## Al3AuHf2 (No. 166), neutral hafnium antisite on the aluminum site (HfAl), 24 atoms/cell
LDA results
mean outward shift of the defect site's first shell of neighbours: 0.061 Å
largest shift of a host atom: 0.104 Å

## AsSiTa (No. 129), (100) surface plane, 10.4 Å thick layer
r2SCAN results
mean distance to the nearest neighbour: 2.575 Å
distance between the film's outermost nuclei: 8.747 Å
shortest distance between two atoms: 2.452 Å

## ordered Na0.5Li0.5BO2 (No. 7)
SevenNet-l3i5 (machine-learned potential) results
remark: doubtful: the cell and its end members may not have kept one structure
energy of mixing from LiBO2 and NaBO2 in the P21/c structure: 28.02 meV/atom

## CoFeNi (No. 44)
PBEsol results
net moment: 1.58 μB per atom
measured: Fe0.333Co0.333Ni0.333 (alloy, Fm-3m): saturation moment per atom 1.702 μB (5 K, SQUID magnetometry)